Calculated properties

B2CO in I-42d, at 10 GPa by PBEsol => static dielectric constant 10.8
PtS (platinum sulfide) in P4<sub>2</sub>/mmc, no. 131, uniaxially strained by +1% along [100] by rVV10 => mean atomic volume 19.6 Å3/atom; vs lab value: unstrained PtS (P42/mmc): volume = 18.36 Å³/atom (diffraction)
YCuSe2 in C2/m by PBEsol => calculated bandgap energy 0.92 eV
O<sub>3</sub>SiZn in C2/m, no. 12 by LDA => calculated lowest direct bandgap 2.904 eV
hexagonal diamond Si in P6<sub>3</sub>/mmc, no. 194 by LDA => min. optical phonon freq. at Γ (imag. as negative) 93.98 cm⁻¹
KLaRbTe<sub>4</sub>Y in P2/m, no. 10 by LDA => directionally averaged hole effective mass (harmonic mean) 0.381 m_0, mixing enthalpy with respect to P2/m Rb<sub>2</sub>LaYTe<sub>4</sub> and P2/m K<sub>2</sub>LaYTe<sub>4</sub> 7.861 meV per atom
GaAlN2 in R3m by PBEsol (remark: without LO-TO splitting) => highest optical phonon frequency at Γ 777 cm⁻¹
Mo<sub>2</sub>S<sub>7</sub>SeW<sub>2</sub> in P1, no. 1 by LDA => calculated bandgap energy 0.89 eV
Al<sub>2</sub>AsSb in Pmm2, no. 25 by r2SCAN => directionally averaged hole effective mass (harmonic mean) 0.295 m_0
smithsonite (CO<sub>3</sub>Zn) in R-3c, no. 167, P = 4.5 GPa by r2SCAN => mean atomic volume 9.0 Å3/atom; vs lab value: CO3Zn (R-3c) at ambient pressure: volume = 9.39 Å³/atom (diffraction)
Pb<sub>2</sub>HfZrO<sub>6</sub> (lead hafnium zirconium oxide) in P1, no. 1, P = 6 GPa by HISS => calculated lowest direct bandgap 4.329 eV
Cd<sub>2</sub>Cl<sub>2</sub>F<sub>4</sub>InTl in I4mm, no. 107 by DD-r2SCANH => calculated bandgap energy 3.68 eV
Au<sub>2</sub>AgIn<sub>2</sub>Sn intermetallic in P-4m2, no. 115 by HSE06 => calculated bandgap energy 0.00 eV
KHg<sub>2</sub>AlS<sub>4</sub> (potassium mercury aluminum sulfide) in I222, no. 23, P = 1 GPa by r2SCAN (remark: without LO-TO splitting) => highest optical phonon frequency at Γ 443 cm⁻¹
Ru<sub>7</sub>Pt intermetallic in Fmm2, no. 42 by PBEsol => min. optical phonon freq. at Γ (imag. as negative) 128.2 cm⁻¹, EPC constant λ 0.468, average distance an electron travels between collisions at room temperature 6.110 nm
titanite (CaO<sub>5</sub>SiTi) in C2/c, no. 15 by B3PW91 => calculated bandgap energy 4.97 eV